gamma-TiCu in #129, (110)-plane biaxial strain: -0.75%; EAM (force field); atomic volume: 14.7 Å³/atom; vs expt.: unstrained TiCu (P4/nmm): volume 14.22 Å³/atom (diffraction)
ordered PbS0.25Se0.75 in #139, +0.75% [001] uniaxial strain; PET-OMAD-S (machine-learned potential); atomic volume: 27.9 Å³/atom
SrZn2Sb2 in P-3m1, at 8 GPa; DFT (PBEsol); atomic volume: 23.2 Å³/atom; vs expt.: SrZn2Sb2 (P-3m1) at ambient pressure: volume 27.06 Å³/atom (diffraction)
B1 LiBr; RPBE; atomic volume: 22.1 Å³/atom; vs expt.: volume 20.81 Å³/atom (diffraction)
rock-salt SnTe; PET-OMat-S (machine-learned potential); atomic volume: 32.8 Å³/atom; vs expt.: volume 31.45 Å³/atom (diffraction)
WMo6CrN8 in Pm; PET-OMat-S (machine-learned potential); atomic volume: 9.9 Å³/atom
ordered W0.75Mo0.25S0.5Se1.5 in #6; GFN1-xTB (tight binding); atomic volume: 18.5 Å³/atom
Ba2HfS4 in #139, (100)-plane biaxial strain: +1.5%; PET-MAD-S 1.6 (machine-learned potential); atomic volume: 28.2 Å³/atom
cubic GaSb, external pressure of 2 GPa; PET-MAD-S 1.6 (machine-learned potential); atomic volume: 27.9 Å³/atom
Mg2ZnO3 in P-6m2; DFT (PBEsol); atomic volume: 11.2 Å³/atom
NbO2 in C2/m; WC; atomic volume: 13.4 Å³/atom; vs expt.: NbO2 (I41/a): volume 11.71 Å³/atom (diffraction)
Pb3Sn2ZnS6 in #99; DFT (PBEsol); atomic volume: 23.8 Å³/atom
ordered Hf0.75Zr0.25O2 in #115; SevenNet-0 (machine-learned potential); atomic volume: 11.4 Å³/atom
NiAgCu2 in #160, +2% [0001] uniaxial strain; EAM (force field); atomic volume: 13.4 Å³/atom
Ruddlesden-Popper Sr3Fe2O6, (110)-plane biaxial strain: +1.2%; rigid-ion Morse (force field); atomic volume: 14.2 Å³/atom
ordered Ta0.2Nb0.8N in #8, -1% [001] uniaxial strain; DFT (PBEsol); atomic volume: 10.6 Å³/atom
ordered GaAs0.25Sb0.75 in #38; DFT (PBE); atomic volume: 28.5 Å³/atom
ZrPtS4 in C2/m; PBE+D3(BJ); atomic volume: 20.1 Å³/atom
Zr2Nb2MoC5 in R-3m; revPBE; atomic volume: 11.9 Å³/atom
B2 YAu; DFT (PBEsol); atomic volume: 22.3 Å³/atom; vs expt.: volume 22.54 Å³/atom (diffraction)
HfSnGe2O8 in #35, (001)-plane biaxial strain: +0.75%; MACE-MPA-0+D3(BJ) (machine-learned potential); atomic volume: 11.1 Å³/atom
BP in #194; vdW-DF-cx; atomic volume: 15.7 Å³/atom; vs expt.: BP (F-43m): volume 11.77 Å³/atom (diffraction)
Ga2AlP3 in #156; PET-OMat-S+D3(BJ) (machine-learned potential); atomic volume: 20.2 Å³/atom
GaIn2PAs2 in #119; PET-MAD-S 1.6+D3(BJ) (machine-learned potential); atomic volume: 25.2 Å³/atom